According to HSEsol, InAl2Sb3 (space group Cc) has a computed least direct gap of 1.62 eV, a computed band gap with spin-orbit coupling of 1.38 eV, a density of 4.88 g/cm³ and an energy above competing phases of 1 meV/atom.
At the r²SCAN+U+rVV10 level, Li2NiO3 (space group C2/m) shows a computed least direct gap of 1.94 eV.
According to hybrid DFT (HSE06), BaIrAgH6 (space group F-43m) has a computed least direct gap of 4.63 eV.
At the hybrid DFT (HSE06) level, MgHg2Se2S (space group Cmc2_1) shows a computed least direct gap of 1.25 eV, a computed band gap with spin-orbit coupling of 1.17 eV, a density of 6.29 g/cm³ and an energy above competing phases of 56 meV/atom.
According to hybrid DFT (HSE06), SrCaMgP2 (space group Cmc2_1) has a computed least direct gap of 2.09 eV.
At the hybrid DFT (HSE06) level, Ca3MgTe4 (space group Cmmm) shows a computed least direct gap of 2.40 eV.
According to r²SCAN+U+rVV10, SrCuF4 (space group I4/mcm) has a computed least direct gap of 3.80 eV.
According to hybrid DFT (HSE06), ZrTiO4 (space group P2_12_12) has a computed least direct gap of 4.35 eV. Experiment gives ZrTiO4 (alloy, Pbcn) a band gap of 3.65 eV (diffuse reflectance at room temperature).